Simulation summary

| compound | symmetry | functional | volume [Å³/atom] | experiment |
|---|---|---|---|---|
| Ta4Pt2CoNiCu4Al4 | I-42m | SG4 | 14 | - |
| Sr2HgGe | Fm-3m | r²SCAN+SOC | 29 | - |
| FePTe | P2_1/c | DFT (r2SCAN) | 17 | - |
| Y3Ru2Zn | P4/mmm | DFT (r2SCAN) | 21 | - |
| Cd4HgSTe4 | R3m | DFT (PBEsol) | 32 | - |
| La2OSe2 | Cmc2_1 | r²SCAN+rVV10 | 25 | - |
| BiFeO3 | R-3c | MS-PBEl | 12 | BiFeO3 (R3c): volume 12.48 Å³/atom (diffraction) |
| YSc2Cu | Cmcm | DFT (PBEsol) | 22 | - |
| Zr2WCrMo2 | C2/m | PET-OMat-S (machine-learned potential) | 18 | - |
| AlBNSb | P3m1 | DFT (r2SCAN) | 15 | - |
| V2W | C2/m | DFT (r2SCAN) | 14 | - |
| TaTi3V6Cu2 | R3m | DFT (r2SCAN) | 14 | - |
| HfTi4C2N3 | I4mm | SevenNet-l3i5 (machine-learned potential) | 10 | - |
| Fr3Cu2AgSb2 | C2/m | hybrid DFT (HSE06) | 38 | - |
| Ba2LaTaO6 | C2/m | MS0 | 16 | - |
| Ta4TiRu7 | P3m1 | DFT (PBEsol) | 15 | - |